| crystal | space group | case | measured | functional | remark | result |
|---|---|---|---|---|---|---|
| Ta6W5Ir | C2/m | - | - | DFT-r2SCAN | - | average volume per atom 16.6 Å³/atom |
| ordered Mg$_{2}$Ge$_{0.5}$Si$_{0.5}$ | R$\bar{3}$m | - | - | DFT-HSE06 | - | ΔH$_{f}$ -0.26 eV per atom |
| YHfNi | P4/nmm | - | - | r2SCAN+rVV10 | - | width of the hyperbolic energy window 0.00 eV; chroma in the L*a*b* color space 3; L* 74; a* 3; CIE b* 0.0; lowest principal plasma energy 3.02 eV |
| SrAu$_{2}$Ga$_{2}$(103) | P4/nmm | - | - | DFT-r2SCAN | - | work function Φ 3.70 eV |
| Li2ZnSiO4 | Pmn21 | - | - | r2SCAN+U | - | incompressibility 103 GPa |
| Mn3Al5 | P4/mmm | - | - | DFT-r2SCAN | - | intermediate-to-maximum principal plasma frequency ratio 1; solar absorptivity of a planar surface 36 %; visible light transmission (VLT) at 200 nm film thickness 0.00 %; quasi-static Q$_{LSPR}$ (−ε$_{1}$/ε$_{2}$) at 555 nm 0.15; reflectance R at λ = 555 nm 60 %; difference in %R between polarizations (λ = 555 nm) 5 points |
| Sc$_{5}$S$_{6}$ | C2/m | - | - | phonons alone in r2SCAN, at 300 K | - | electronic mean free path ℓ at T = 300 K from r²SCAN, with any spin–orbit coupling correction included 5.8 nm; phonon-limited electrical resistivity at 300 K (r2SCAN, including any spin-orbit correction) 28.67 μΩ-cm |
| rhombohedral Bi2Te3 | R-3m | - | volume = 33.87 Å³/atom (diffraction) | r2SCAN+D4 | - | average volume per atom 35.4 Å³/atom |
| columbite MgNb$_{2}$O$_{6}$ | - | - | - | derived from AMSET without the carriers' screening of phonons (r2SCAN's bands fitted to HSE06's, with spin-orbit coupling), and from the phonons' Boltzmann equation (r2SCAN) | - | peak n-type ZT at 900 K with the lattice thermal conductivity scaled from 300 K 0.0329 |
| Na$_{4}$Si$_{23}$(211) | Pm$\bar{3}$n | - | - | DFT-r2SCAN | - | surface energy per unit area 0.85 J/m2 |
| double perovskite Sr$_{2}$YNbO$_{6}$ | - | - | - | DFT-r2SCAN | - | incompressibility 147 GPa |
| ZnAl$_{2}$GeN$_{4}$ | Pmn2$_{1}$ | - | - | DFT-r2SCAN | - | total (electronic + ionic) dielectric constant 9.0 |
| BaAg$_{2}$GeTe$_{4}$ | I222 | - | - | HSEsol | - | average volume per atom 31.5 Å³/atom |
| MgHgSe2 | I-42d | temperature: 300, grain: 20 | - | Boltzmann equation in r2SCAN | - | BTE-calculated mean phonon thermal conductivity κ$_{ph}$ at 300 K using the r²SCAN functional 0.71 W m-1 K-1; smallest eigenvalue of the κ$_{L}$ tensor at 300 K (r2SCAN-BTE) 0.67 W m-1 K-1; κ$_{L}$ anisotropy (max/min) at 300 K from the r²SCAN phonon BTE 1.16; ⟨Γ/ω⟩ (phonon BTE, r2SCAN, 300 K) 5.22 %; fraction of the phonon thermal conductivity carried by interband tunneling at 300 K (r2SCAN BTE) 15.25 %; r2SCAN orientationally averaged lattice thermal conductivity κ$_{lat}$ for 20 nm grains at 300 K 0.413 W m-1 K-1 |
| Hf$_{2}$AlN MAX phase | - | spin-orbit: if heavy | - | Ziman's formula (on r2SCAN's electron-phonon coupling, with PBEsol's spin-orbit correction) | - | r2SCAN phonon-limited temperature coefficient of resistivity α at 300 K with any correction for spin-orbit coupling 0.400 % per K |
| Fe$_{2}$O$_{2}$(TeO$_{3}$) | P2$_{1}$/c | gap: own, wavelength: 413, thickness: 200 | - | r2SCAN+U with independent particles and r2SCAN+U's gap, where absorption reaches 1 per μm | by direct transitions alone, 0.13 eV above the indirect gap | absorption onset (α = 1 μm⁻¹) 2.58 eV |
| La3GaTe2 | C2/m | temperature: 300 | - | Boltzmann equation in r2SCAN | without scattering by electrons; metallic, and in good metals electrons carry most of the heat; the lattice part leaves out scattering by electrons, so may be too high | r²SCAN-calculated mean κ$_{ph}$ at 300 K 9.65 W m-1 K-1; smallest eigenvalue of the κ$_{L}$ tensor at 300 K (r2SCAN-BTE) 8.97 W m-1 K-1; κ$_{L}$ anisotropy (max/min) at 300 K from the r²SCAN phonon BTE 1.16 |
| trirutile ZnSb$_{2}$O$_{6}$ | - | - | - | Boltzmann equation in r2SCAN | - | fraction of the phonon thermal conductivity carried by interband tunneling at 300 K (r2SCAN BTE) 1.88 %; κ$_{L}$ anisotropy (max/min) at 300 K from the r²SCAN phonon BTE 1.05; smallest eigenvalue of the κ$_{L}$ tensor at 300 K (r2SCAN-BTE) 18.92 W m-1 K-1; ⟨Γ/ω⟩ (phonon BTE, r2SCAN, 300 K) 1.06 %; BTE-calculated mean phonon thermal conductivity κ$_{ph}$ at 300 K using the r²SCAN functional 19.26 W m-1 K-1; r2SCAN orientationally averaged lattice thermal conductivity κ$_{lat}$ for 20 nm grains at 300 K 5.94 W m-1 K-1 |
| Sc3CuO | Cmcm | (110) surface | - | DFT-r2SCAN | - | surface energy per unit area 1.46 J/m2 |
| P$_{4}$S$_{3}$ | Pnma | - | - | DFT-r2SCAN | - | electronic part of the relative permittivity at the r²SCAN level 4.65 |
| Sr$_{3}$ZnIn | Cmcm | - | - | DFT-r2SCAN | - | average volume per atom 36.4 Å³/atom |
| RbLiZnTe$_{2}$ | I$\bar{4}$m2 | temperature: 300 | - | Boltzmann equation in r2SCAN+rVV10 | - | r²SCAN+rVV10 κ$_{l}$,avg at T = 300 K 1.72 W m-1 K-1; smallest eigenvalue of the κ$_{L}$ tensor at 300 K (r2SCAN-BTE) 0.96 W m-1 K-1; κ$_{L}$ anisotropy (max/min) at 300 K from the r²SCAN phonon BTE 2.18; ⟨Γ/ω⟩ (phonon BTE, r2SCAN, 300 K) 2.00 %; fraction of the phonon thermal conductivity carried by interband tunneling at 300 K (r2SCAN BTE) 4.00 % |
| Cs$_{6}$ScS$_{4}$ | P6$_{3}$mc | - | - | r2SCAN+rVV10 | - | ΔH$_{f}$ -1.47 eV per atom |
| CsSb$_{2}$S$_{4}$ | P$\bar{1}$ | - | - | r2SCAN+rVV10 | - | lattice thermal conductivity κ$_{a}$ at 300 K from r2SCAN BTE calculations 0.76 W m-1 K-1; b-axis lattice thermal conductivity at 300 K from the Boltzmann transport equation with r2SCAN 1.38 W m-1 K-1; lattice contribution to the c-axis thermal conductivity at 300 K from Boltzmann transport theory at the r2SCAN level 0.83 W m-1 K-1; κ-weighted median phonon MFP (r2SCAN, BTE, 300 K) 19.4 nm; isotopically pure average lattice thermal conductivity at 300 K (r2SCAN, BTE) 0.98 W m-1 K-1; τ$_{4ph}$⁻¹/τ$_{tot}$⁻¹ for heat-carrying modes (r2SCAN-BTE, T = 300 K) 8.5 % |